According to r2SCAN+U, Lu4Fe3O12 in P1 (remark: the magnetic order is undecided) has a largest site-resolved magnetic moment of 4.02 Bohr magnetons, a magnetization of 0.11 T and an energy of the lowest non-ferromagnetic order relative to the ferromagnetic state of -6 meV per magnetic atom.
According to r²SCAN, Ba2ReTcO6 in No. 123 has a largest site-resolved magnetic moment of 1.47 Bohr magnetons and a magnetization of 0.00 T.
At the r²SCAN level, Co3Ga in No. 194 shows a largest site-resolved magnetic moment of 1.77 Bohr magnetons, a magnetization of 1.27 T, an abs(P(E_F)) of 73 % and an energy of the lowest non-ferromagnetic order relative to the ferromagnetic state of 23 meV per magnetic atom.
At the r²SCAN level, GdTe2 in No. 63 shows a largest site-resolved magnetic moment of 7.04 Bohr magnetons, a magnetization of 0.00 T, an abs(P(E_F)) of 0.0 % and an energy of the lowest non-ferromagnetic order relative to the ferromagnetic state of -2 meV per magnetic atom.
In the lab, FeVO4 (P-1) shows an ordered moment of 4.51 μB (for Fe, the largest of three sites, along the ellipse's major axis, at 2 K, by neutron diffraction). According to r2SCAN+U, FeVO4 in No. 109 has a largest site-resolved magnetic moment of 3.93 Bohr magnetons, a magnetization of 0.00 T and an energy of the lowest non-ferromagnetic order relative to the ferromagnetic state of -71.2 meV per magnetic atom.
As measured, GdBO3 (C2/c) has a saturation moment per atom of 1.32 μB (powder, 2 K, magnetisation saturated in 9 T). At the r2SCAN+rVV10 level, GdBO3 in No. 14 shows a largest site-resolved magnetic moment of 6.86 Bohr magnetons, a magnetization of 0.00 T and an energy of the lowest non-ferromagnetic order relative to the ferromagnetic state of -1 meV per magnetic atom.
According to r2SCAN+U+rVV10, CsNiWCl6 in No. 51 has a largest site-resolved magnetic moment of 1.81 Bohr magnetons, a magnetization of 0.00 T and an energy of the lowest non-ferromagnetic order relative to the ferromagnetic state of -181 meV per magnetic atom.
According to r²SCAN, TlCuMnSe2 in No. 119 has a largest site-resolved magnetic moment of 4.06 Bohr magnetons, a magnetization of 0.00 T and an energy of the lowest non-ferromagnetic order relative to the ferromagnetic state of -140 meV per magnetic atom.
According to r2SCAN+rVV10, Eu2BS3Br in No. 11 has a largest site-resolved magnetic moment of 6.87 Bohr magnetons, a magnetization of 1.02 T and an energy of the lowest non-ferromagnetic order relative to the ferromagnetic state of 3 meV per magnetic atom.
According to r²SCAN, Rb4Fe4O7F2 in P321 has a largest site-resolved magnetic moment of 3.51 Bohr magnetons, a magnetization of 0.00 T and an energy of the lowest non-ferromagnetic order relative to the ferromagnetic state of -445 meV per magnetic atom.
Measurements on YRuO3 (Pnma) find an ordered moment of 0.33 μB (for Ru, 1.7 K, neutron powder diffraction). At the r²SCAN level, perovskite YRuO3 shows a largest site-resolved magnetic moment of 0.58 Bohr magnetons, a magnetization of 0.00 T and an energy of the lowest non-ferromagnetic order relative to the ferromagnetic state of -9 meV per magnetic atom.
According to r2SCAN+U, Sr2MnFeO6 in No. 9 has a largest site-resolved magnetic moment of 3.27 Bohr magnetons, a magnetization of 0.00 T and an energy of the lowest non-ferromagnetic order relative to the ferromagnetic state of -19 meV per magnetic atom.